Task: estimate the GW (G0W0@PBE) result for Mg2GeSiO6 (space group R3).
Answer: calculated smallest direct gap 7.281 eV

Q: What does DFT (PBE) give for A-type yttrium oxide (space group P-3m1) (+4.5% shear, axes [11-20] and [0001])?
A: The calculated smallest direct gap is 4.601 eV.
As measured, unstrained Y2O3 (cubic, Ia-3) has a band gap of 5.6 eV.

Task: estimate the r2SCAN meta-GGA result for orthorhombic BaTeF$_{6}$ (space group Fdd2) ([010] axis strained uniaxially by -1%).
Answer: calculated smallest direct gap 5.978 eV

Q: What does DFT (PBE) give for orthorhombic GeSnO$_{3}$ (space group Amm2)?
A: The calculated smallest direct gap is 2.124 eV.

Q: What does HSE06@PBE give for InGaAlSb3 (space group Imm2) (+4.5% shear strain between [010] and [100])?
A: The calculated smallest direct gap is 0.753 eV.

Q: What does DFT (PBE) give for orthorhombic Pb$_{3}$CdS$_{4}$ (space group Pmmm) (+2% isotropic strain within the (001) plane) (remark: doubtful: the gap is so narrow that the bands may be crossed or inverted)?
A: The calculated smallest direct gap is 0.323 eV.

Task: estimate the HSE06@PBE result for monoclinic NaSi (sodium silicide) (space group C2/c) (+2.4% isotropic strain within the (001) plane).
Answer: calculated smallest direct gap 1.738 eV

Q: What does HSE06 hybrid DFT give for monoclinic ScAl$_{5}$N$_{6}$ (space group C2/m) ([010] axis strained uniaxially by +1%)?
A: The calculated smallest direct gap is 4.521 eV.

Q: What does HSE06 hybrid DFT give for tetragonal La$_{2}$ScAlO$_{6}$ (space group P4/mmm)?
A: The calculated smallest direct gap is 4.363 eV.

Q: What does HSEsol give for monoclinic Mg$_{2}$InVO$_{6}$ (space group Cc) (+3% isotropic strain within the (001) plane)?
A: The calculated smallest direct gap is 3.237 eV.

Q: What does PBEsol0 give for monoclinic Bi$_{4}$AsO$_{4}$Br (space group C2/m)?
A: The calculated smallest direct gap is 1.402 eV.

Q: What does PBE+D3 give for tetragonal MgLaLuS$_{4}$ (space group I4mm)?
A: The calculated smallest direct gap is 2.091 eV.

Task: estimate the HSE06 hybrid DFT result for Al₄TeSeS₂ (space group P3m1) ((0001) in-plane biaxial strain of +1.5%, no out-of-plane cell relaxation).
Answer: calculated smallest direct gap 1.950 eV

Q: What does HSE06@PBE give for PbSbS2Br (space group C2/m) (+2% uniaxial strain along [100])?
A: The calculated smallest direct gap is 2.069 eV.

Q: What does r2SCAN meta-GGA give for rhombohedral BaPbTeSe (space group R3m) ([0001] axis strained uniaxially by +1%)?
A: The calculated smallest direct gap is 2.009 eV.

Q: What does HSEsol give for CdZn5STe5 (space group P3m1)?
A: The calculated smallest direct gap is 0.999 eV.

Task: estimate the DFT (PBE) result for β-quartz GeO2 (space group P6222) (at 8 GPa).
Answer: calculated smallest direct gap 3.680 eV
As measured, GeO2 (rutile, P42/mnm) at ambient pressure has a band gap of 4.68 eV (10 K, optical absorption).

Task: estimate the revPBE+SOC result for trigonal Mg$_{2}$Zn$_{2}$S$_{3}$Se (space group P3m1) (+2.4% isotropic strain within the (10-10) plane).
Answer: calculated smallest direct gap 1.827 eV

Task: estimate the DFT (PBE) result for rhombohedral AgLaTe$_{2}$ (space group R-3m).
Answer: calculated smallest direct gap 1.633 eV

Task: estimate the PBE0@PBE result for monoclinic In$_{2}$GaAlAs$_{3}$P (space group Cm) (-1.2% isotropic strain within the (001) plane).
Answer: calculated smallest direct gap 1.910 eV

Task: estimate the HSE06 hybrid DFT result for orthorhombic Ba$_{2}$ZrTiO$_{6}$ (space group Pmm2) (P = 3 GPa).
Answer: calculated smallest direct gap 4.283 eV

Q: What does optB86b-vdW give for hexagonal W$_{3}$MoS$_{8}$ (space group P-6m2)?
A: The calculated smallest direct gap is 1.506 eV.
As measured, Mo0.25W0.75S2 (alloy, P63/mmc) has a band gap of 2.27 eV (1 layer, 300 K, scanning tunnelling spectroscopy).

Q: What does HSE06@PBE give for Hf3ZrS8 (space group C2/m) (+3% biaxial strain in the (100) plane)?
A: The calculated smallest direct gap is 1.896 eV.

Task: estimate the r2SCAN meta-GGA result for tetragonal Hf$_{3}$TiO$_{8}$ (space group P-4m2) (lattice parameters set to Hf$_{3}$ZrO$_{8}$ values).
Answer: calculated smallest direct gap 2.599 eV

Q: What does B3LYP give for orthorhombic La$_{4}$Se$_{3}$S$_{2}$O$_{2}$ (space group Amm2) (P = 1 GPa)?
A: The calculated smallest direct gap is 2.438 eV.

Task: estimate the HSE06 hybrid DFT result for trigonal Al$_{3}$P$_{2}$Sb (space group P3m1).
Answer: calculated smallest direct gap 1.378 eV

Q: What does HSE06@PBE give for orthorhombic InGaP$_{2}$ (space group Pmn2$_{1}$) ([100] axis strained uniaxially by +2%)?
A: The calculated smallest direct gap is 1.785 eV.
When unstrained InGaP2 (alloy, F-43m) is measured, the band gap is 1.9 eV (295 K).

Task: estimate the HSEsol result for trigonal TiSnS$_{4}$ (space group P-3m1).
Answer: calculated smallest direct gap 1.326 eV

Q: What does PBE0 give for YNbO4 (space group P-4m2) (at 20 GPa)?
A: The calculated smallest direct gap is 4.405 eV.
When YNbO4 (monoclinic fergusonite, C2/c) at ambient pressure is measured, the band gap is 4.55 eV (powder, UV-vis diffuse reflectance).

Q: What does HSE06@PBE give for MoSSe (space group P-6m2) (-2.4% biaxial strain in the (0001) plane)?
A: The calculated smallest direct gap is 1.834 eV.

Q: What does PBE0 give for trigonal TlGaSeTe (space group P3m1)?
A: The calculated smallest direct gap is 0.376 eV.

Q: What does HSE06 hybrid DFT give for monoclinic Sc$_{2}$In$_{3}$AlN$_{6}$ (space group Pm) ([100] axis strained uniaxially by -2%)?
A: The calculated smallest direct gap is 2.915 eV.